Formula, Space group, System, experimental value, Functional, Remark, Energy of formation [eV/atom]
Ta2PtAl3, "P63/mmc, no. 194", -, -, PET-OMat-S (machine-learned potential), -, -0.59
Rb4KNaAs2, "P-6m2, no. 187", -, -, MS1, doubtful: it includes the strain energy of another functional's geometry, -0.32
In5GaTeSe5, Cm, "sheet, 1 layer", -, rVV10, -, -0.37
ZrCoCu2, "I4/mmm, no. 139", -, -, DFT-PBEsol, -, -0.18
FeCo2Ni2, "R3m, no. 160", -, -, DFT (LDA), doubtful: it includes the strain energy of another functional's geometry, 0.06
SrCaSeS3, "Aem2, no. 39", -, -, SevenNet-l3i5 (machine-learned potential), -, -1.34
K2MnI3Cl3, Fmm2, -, -, r²SCAN+rVV10, doubtful: it includes the strain energy of another functional's geometry, -1.50
BaSrCuAsO, "Pm, no. 6", -, -, SOGGA11, -, -1.28
V3BC, "Cmcm, no. 63", -, -, DFT-r2SCAN, -, -0.69
K2PbSn2Se4, "C2/m, no. 12", -, -, DFT (LDA), doubtful: it includes the strain energy of another functional's geometry, -0.68
HfTi7Al2N6, "P3m1, no. 156", -, -, DFT-HSE06, -, -1.54
Ga7N3Sb4, "R3, no. 146", -, -, DFT-r2SCAN, -, -0.07
TaPd3, "P63/mmc, no. 194", -, TaPd3 (I4/mmm): formation enthalpy = -144.4 kJ/mol (direct synthesis calorimetry at 1473 K), DFT-r2SCAN, -, -0.45
Hf2TiPt2NiAl3, "Amm2, no. 38", -, -, PET-OMat-S (machine-learned potential), -, -0.87
Pd5Au3, "Cmmm, no. 65", -, -, PET-MAD-S 1.6 (machine-learned potential), -, -0.05
Ba3Sb2P, "P-62m, no. 189", -, -, DFT-PBEsol, -, -1.01